Computed values

## Sr2P2S6 [P21/c]
DD-r2SCANH with spin-orbit coupling results
calculated bandgap energy: 5.03 eV

## CaSc2Te4 [C2/m]
HSE06 hybrid DFT results
calculated bandgap energy: 1.30 eV

## GaAlTe2Se [Cc]
HSE06 hybrid DFT results
calculated bandgap energy: 2.13 eV

## YAgIn2 [I4/mmm]
r2SCAN+rVV10 results
calculated bandgap energy: 0.00 eV

## Ba2Hf3S8 [C2/m]
HSE06 hybrid DFT results
calculated bandgap energy: 2.61 eV

## NdAsO4 [I41/a], start: r²SCAN
GW (G0W0 from r2SCAN) results
remark: 4f levels left out
calculated bandgap energy: 7.13 eV

## In2GeS [I-42d]
HSE06 hybrid DFT results
calculated bandgap energy: 0.61 eV

## Rb8Li8Mg7TiO16 [P1]
r2SCAN meta-GGA results
calculated bandgap energy: 0.41 eV

## VAs [Cmcm]
r2SCAN meta-GGA results
calculated bandgap energy: 0.00 eV
observed: VAs (Pnma): band gap 0 eV (metallic, no gap)

## Sc2GeSe4 [Fd-3m]
HSE06 hybrid DFT results
calculated bandgap energy: 1.26 eV

## Na2Ti2Sb2O [I4/mmm]
r2SCAN+rVV10 results
calculated bandgap energy: 0.00 eV

## NaCu7Sb8F48 [Fm-3m]
HSE06 hybrid DFT results
calculated bandgap energy: 0.69 eV

## CdIn4As4Se [R3m]
HSE06 with spin-orbit coupling results
calculated bandgap energy: 0.31 eV

## chalcopyrite AgGaSe2 [I-42d]
an optimally tuned hybrid with spin-orbit coupling results
calculated bandgap energy: 1.67 eV
observed: band gap 1.83 eV

## Sn3O4 [P21/c]
HSE06 hybrid DFT results
calculated bandgap energy: 2.69 eV
observed: Sn3O4 (P21/c): band gap 2.61 eV (nanostructure, diffuse reflectance)

## BaTe2F10 [C2/c]
HSE06 hybrid DFT results
calculated bandgap energy: 6.56 eV